Calculated properties

According to PBE, CdCu2 in I4/mmm has a density of 8.916 g/cm³, a mean distance to the nearest neighbour of 2.601 Å, a lattice constant a of 3.076 Å, a lattice constant c of 9.429 Å and a mean distance from the Cd site to its 14 nearest neighbours of 2.893 Å. Experiment gives CdCu2 (P63/mmc) a density of 9.01 g/cm³.
At the PBE level, HfV₂N₃ in P-3m1 (cell parameters taken from HfZr₂N₃) shows a net magnetic moment of 0.17 μB/atom.
According to MACE-MPA-0 (machine-learned potential), Fe₃Co₂Ni in P-3m1 has an elastic constant C44 of 68.06 GPa, a Poisson's ratio (Hill average) of 0.321, a longitudinal speed of sound in a polycrystal of 6.015 km/s, a transverse speed of sound in a polycrystal of 3.091 km/s and an elastic Debye temperature of 454.1 K.
At the rigid-ion Morse (force field) level, titanium orthosilicate (TiSiO₄) in C2 (+0.5% (001) biaxial strain) shows an energy relative to the unstrained cell of 0.599 meV/atom and a mean in-plane stress, positive in tension of 0.968 GPa.
At the PBEsol level, zincite (zinc monoxide) (ε_[0001] = -1.5%, uniaxial) shows a volume of 11.7 Å³/atom. Experimentally, unstrained ZnO (P63mc) has a volume of 11.90 Å³/atom (293 K, diffraction).
At the r²SCAN level, Sn₂Si₄C₅Ge in P3m1 (remark: doubtful: it includes the strain energy of another functional's geometry) shows a formation energy of 0.15 eV/atom.
According to vdW-DF-C09, lead ferrotantalate (Pb₂FeTaO₆) in Fm-3m (+3% [111] uniaxial strain, lateral dimensions fixed) (remark: not the ground state) has a net magnetic moment of 0.50 μB/atom.
At the PBEsol level, Ta₂NbN₃ in P-6 (+2% (10-10) biaxial strain) (remark: doubtful: the average over energy may be far from the value at the Fermi level itself, and can even change the other way) shows a density of states within about 0.2 eV of the Fermi level of 0.115 states/eV per atom.
According to HSE06, hexagonal-diamond germanium has a computed band gap of 0.29 eV.
According to Stillinger-Weber (force field), ordered CdSe₀.₅Te₀.₅ in R3m (+1% (0001) biaxial strain) has an energy relative to the unstrained cell of 1.789 meV/atom and a mean in-plane stress, positive in tension of 0.923 GPa.
At the r2SCAN+D3(BJ) level, W2Sn2S7Se in Pm shows a mean distance from the Sn site to its 6 nearest neighbours of 2.681 Å.
At the MS2 level, GePb₄C in Cm shows a density of states within about 0.2 eV of the Fermi level of 0.341 states/eV per atom.
At the LAK level, La₂LuAlO₆ in P4/mmm shows a formation energy of -3.51 eV/atom.
At the HSEsol level, an atomically thin sheet of Sn₂Ge₂SSe₃ (isotropic in-plane strain of -0.5%) (remark: doubtful) shows an ionization energy of 4.43 eV.
At the PBE level, face-centered cubic gold shows a volume of 17.9 Å³/atom. Experiment gives it a volume of 16.96 Å³/atom (diffraction).
At the PBE+D3(BJ) level, LaYTe₆ in Amm2 (-1% (001) biaxial strain) shows a computed band gap of 0.00 eV.